Benchmark for Ag2PdO2 (Immm)

Volume: experiment: 13.56 Å³/atom (diffraction) | calculated: MS2 13.44 Å³/atom; SCAN 13.55 Å³/atom; HSE06+D3 13.19 Å³/atom; HSE06 hybrid DFT 13.97 Å³/atom; r2SCAN meta-GGA 13.64 Å³/atom; BLYP 15.51 Å³/atom; SevenNet-0 (machine-learned potential) 14.4 Å³/atom; rSCAN 13.58 Å³/atom; r²SCAN0 13.59 Å³/atom; rVV10 14.27 Å³/atom; PBE0 13.95 Å³/atom; B3LYP 15.07 Å³/atom; vdW-DF-cx 13.37 Å³/atom; DFT (PBEsol) 13.27 Å³/atom